Simulation summary

RhPtAg2Cd4 (P4/mmm) by r2SCAN+rVV10 -> volume per atom 17.4 Å³/atom
Y4RhCd (F-43m) by r2SCAN meta-GGA -> net magnetization 0.00 μ_B/atom
Cs2CaBr4 (I4/mmm) by HSEsol -> ΔHf -2.10 eV atom⁻¹
CaNiC2N2 (Cm) by the learned potential PET-OMATPES, at its own relaxed structure and not DFT's -> mean atomic volume of the MLFF-optimized structure 16.74 Å³/atom, E_f (MLIP energies, MLIP-relaxed geometries) -0.321 eV atom⁻¹, MLIP energy above competing phases (MLIP-relaxed structures) 350 meV per atom
Na5VO4F2 (P2_1) by r2SCAN meta-GGA -> r2SCAN electronic dielectric constant 2.32
NaNbSe2 (P63/mmc) by r2SCAN+rVV10 -> volume per atom 20.1 Å³/atom; vs expt.: volume = 20.10 Å³/atom (diffraction)
Ni4Sb (I4/m) by r2SCAN meta-GGA -> volume per atom 12.1 Å³/atom
Na3VNF5 (P-1) by r2SCAN+U -> density 2.84 g cm⁻³
RaBaFe4O8 (P312) by r2SCAN+U -> net magnetization 0.00 μ_B/atom
defect chalcopyrite CdGa2Se4 (I-4) by DFT (PBE) -> density 4.99 g cm⁻³, E_coh 2.98 eV atom⁻¹; vs expt.: density = 5.32 g/cm³ (defect chalcopyrite)
Rb2CuF5 (P4/mmm) by r2SCAN meta-GGA -> largest atom-resolved magnetic moment 1.15 μ_B, Js 0.00 T, E(lowest non-FM order) − E(FM) -175 meV per magnetic atom
Sr2FeOsO6 (P4/m) by r2SCAN linear response -> paramagnetic Curie temperature θp from linear-response theory -600 K
Ba4CaCu2O6(CO3) (Amm2) by r2SCAN meta-GGA -> volume per atom 16.0 Å³/atom
cubic CsClO4 (F-43m) by HSE06 hybrid DFT -> net magnetization 0.00 μ_B/atom
Li2FeSiO4 (Pc) by r2SCAN+U -> largest atom-resolved magnetic moment 3.32 μ_B, Js 0.00 T, E(lowest non-FM order) − E(FM) -3 meV per magnetic atom
Rb2NiF5 (P4/mmm) by r2SCAN meta-GGA -> density 3.75 g cm⁻³, decomposition energy ΔEd (compound minus competing phases) -17 meV per atom, E_coh 3.93 eV atom⁻¹